Computed values

Q: What does r²SCAN+rVV10 give for wurtz-stannite AgCd₂GaS₄?
A: The formation energy is -0.70 eV atom⁻¹.

Task: estimate the HSE06 result for BiGeTe3 (P-31m).
Answer: computed band gap Eg 0.45 eV

Q: What does r²SCAN give for orthorhombic Ti₂NbC₃ (Immm)?
A: The maximum zone-center phonon frequency without the nonanalytic correction is 676 cm^-1.

Q: What does r²SCAN, harmonic give for tetragonal Zr₂RhAu₃ (P4mm)?
A: The frequency of the lowest-lying optic mode at the Brillouin-zone centre (r²SCAN, imaginary taken as negative) is 66 cm^-1, the highest Γ-point phonon frequency without LO-TO splitting (r2SCAN) is 207 cm^-1, the lowest cell-doubling phonon frequency (r2SCAN, negative if imaginary) is 18 cm^-1, the wavenumber of the largest imaginary mode at the r²SCAN level (written as negative, 0 if absent) is 0 cm^-1, the max. phonon freq. (r2SCAN) is 226 cm^-1 and the centre of gravity of the r²SCAN vibrational density of states is 118 cm^-1.

Task: estimate the r²SCAN result for Gd2ZrO5 (Cmcm).
Answer: formation energy -3.70 eV atom⁻¹

Q: What does r²SCAN give for a (104)-oriented surface of tetragonal Mn₃Al₅ (P4/mmm)?
A: The vacuum work function is 4.45 eV.

Task: estimate the HSE06 result for rhombohedral cesium metaborate (CsBO₂) (R3̄c).
Answer: computed smallest valence-to-conduction band separation at the same k-point 5.51 eV and computed band gap with SOC 5.50 eV

Q: What does r²SCAN+rVV10 give for tetragonal SrInBi₂ (P4/mmm)?
A: The formation energy is -0.52 eV atom⁻¹.

Q: What does HSE06, without spin-orbit coupling give for cubic LiSiB (F4̄3m)?
A: The computed band gap Eg in the photovoltaic cell is 0.68 eV.

Q: What does HSE06 give for orthorhombic Hf₂MoO₆ (Pbcn)?
A: The largest atomic magnetic moment is 1.09 Bohr magnetons, the magnetization is 0.22 T and the E(lowest non-FM order) − E(FM) is 0.0 meV per magnetic atom.

Q: What does r²SCAN give for tetragonal Th₂SbN₂ (I4/mmm)?
A: The net magnetization is 0.00 μB/atom.

Task: estimate the r²SCAN, harmonic result for ZrIr (Cmcm).
Answer: frequency of the lowest-lying optic mode at the Brillouin-zone centre (r²SCAN, imaginary taken as negative) 65 cm^-1, highest Γ-point phonon frequency without LO-TO splitting (r2SCAN) 236 cm^-1, lowest cell-doubling phonon frequency (r2SCAN, negative if imaginary) 31 cm^-1, wavenumber of the largest imaginary mode at the r²SCAN level (written as negative, 0 if absent) 0 cm^-1, max. phonon freq. (r2SCAN) 270 cm^-1 and centre of gravity of the r²SCAN vibrational density of states 140 cm^-1

Q: What does HSE06 give for Zn4Se3S (R3m)?
A: The volume per atom is 22.3 Å^3/atom.

Q: What does r²SCAN+rVV10 give for spinel zinc gallate?
A: The formation energy is -2.07 eV atom⁻¹.

Task: estimate the r²SCAN result for Co5SiB2 (I4/mcm) (remark: the magnetic order is undecided).
Answer: largest atomic magnetic moment 1.25 Bohr magnetons, magnetization 0.86 T, Fermi-level spin polarization magnitude 3 % and E(lowest non-FM order) − E(FM) 2 meV per magnetic atom

Task: estimate the HSE06 result for FeSi-type RuGe.
Answer: computed smallest valence-to-conduction band separation at the same k-point 0.70 eV, mass density 10.26 g/cc and signed distance to the hull of all other phases (positive above) -46 meV per atom
In the lab, it shows a band gap of 0.15 eV (B20 cubic, ceramic, electrical resistivity).

Task: estimate the the RPA on the volume (on r²SCAN's orbitals) result for monoclinic MgSnF₄ (C2).
Answer: V0 (RPA) 14.42 Å^3/atom

Q: What does r²SCAN give for monoclinic Sc₄Ga₂O₉ (P2₁/c)?
A: The volume per atom is 11.8 Å^3/atom.

Task: estimate the r²SCAN result for cubic V₆CoNi (Pm3̄).
Answer: modulus of elasticity in shear 110 GPa and modulus of elasticity 283 GPa

Task: estimate the r²SCAN result for a (110)-oriented surface of orthorhombic Nb₂SbO₆F (Imma).
Answer: IP 7.20 eV

Q: What does r²SCAN give for a (001)-oriented surface of tetragonal Sc₅Ru₄Pb (P4/mmm)?
A: The E_surf is 0.87 J/m^2.

Q: What does r²SCAN give for a (101̄4)-oriented surface of rhombohedral Co₄GaSn₃ (R3)?
A: The E_surf is 1.01 J/m^2.

Task: estimate the derived from r²SCAN and from the RPA on formation and cohesion (on r²SCAN's orbitals) result for cubic BaTaO₃ (Pm3̄m).
Answer: discrepancy in energy of formation between the random-phase approximation and the exchange-correlation functional 0.033 eV atom⁻¹

Task: estimate the r²SCAN+U+rVV10 result for adamite-type cobalt hydroxyphosphate.
Answer: formation energy -1.79 eV atom⁻¹

Task: estimate the r²SCAN+U result for rhombohedral Sr₂La₂CoW₂O₁₂ (R3̄m).
Answer: mass density 7.37 g/cc and signed distance to the hull of all other phases (positive above) 37 meV per atom

Q: What does r²SCAN+U give for orthorhombic Ba₂CeMnO₅ (Pnma)?
A: The largest atomic magnetic moment is 3.86 Bohr magnetons, the magnetization is 0.00 T and the E(lowest non-FM order) − E(FM) is -56 meV per magnetic atom.

Task: estimate the diffusion Monte Carlo on cohesion (with LDA's fixed nodes, against r²SCAN) result for Li3BN2 (I41/amd).
Answer: DMC correction to E_coh -0.01 eV atom⁻¹

Task: estimate the r²SCAN result for triclinic Y₁₃Co₂ (P1̄) (remark: the magnetic order is undecided).
Answer: largest atomic magnetic moment 0.12 Bohr magnetons, magnetization 0.00 T, Fermi-level spin polarization magnitude 0.00 % and E(lowest non-FM order) − E(FM) -1 meV per magnetic atom

Task: estimate the r²SCAN result for a (0001)-oriented surface of rhombohedral Y₃RuO₆ (R3̄).
Answer: E_surf 1.24 J/m^2

Task: estimate the r²SCAN result for tetragonal Zn₂SnSiP₄ (I4̄).
Answer: formation energy -0.33 eV atom⁻¹

Q: What does r²SCAN give for Ti6InSb (Pm-3)?
A: The largest atomic magnetic moment is 0.82 Bohr magnetons, the magnetization is 0.56 T, the Fermi-level spin polarization magnitude is 4 % and the E(lowest non-FM order) − E(FM) is 10 meV per magnetic atom.

Task: estimate the r²SCAN result for a (213̄1)-oriented surface of rhombohedral FeCo₆ (R3̄).
Answer: vacuum work function 5.07 eV